{"formula": "YNiMn", "sg": "#51", "xc": "r2SCAN", "formation energy from the elements [eV/atom]": 0.11}
{"formula": "cubic cesium lead trichloride", "case": "biaxially strained by +0.5% in the (001) plane", "xc": "vdW-DF-C09", "strain energy per atom [meV per atom]": 0.396, "mean biaxial stress (tension positive) [GPa]": 0.352}
{"formula": "Ag3Ge", "sg": "#59", "xc": "PET-MAD-S 1.6 (machine-learned potential)", "formation energy from the elements [eV/atom]": 0.14}
{"formula": "U4ReOsAl6", "sg": "#164", "xc": "LDA", "DOS near E_F (about ±0.4 eV) [states/eV per atom]": 1.707, "spin polarization around the Fermi energy [%]": 28.34, "highest spin moment of any atom [Bohr magnetons]": 1.517}
{"formula": "ScAu2Zn", "sg": "#225", "xc": "mBEEF", "DOS near E_F (about ±0.2 eV) [states/eV per atom]": 0.446, "mean Fermi velocity ⟨v_F⟩ [10⁵ m/s]": 7.972}
{"formula": "C10H6O6", "sg": "C2/c", "case": "at 6 GPa", "xc": "HSE06+D3", "average volume per atom [A^3/atom]": 8.2, "lab value": "C10H6O6 (C2/c) at ambient pressure: volume 10.47 Å³/atom (296 K, diffraction)"}
{"formula": "LaAg2Ga2", "sg": "#139", "xc": "SG4", "formation energy from the elements [eV/atom]": -0.45}
{"formula": "rock-salt ZnTe", "sg": "Fm-3m", "xc": "WC", "average volume per atom [A^3/atom]": 23.2, "lab value": "ZnTe (F-43m): volume 28.22 Å³/atom (diffraction)"}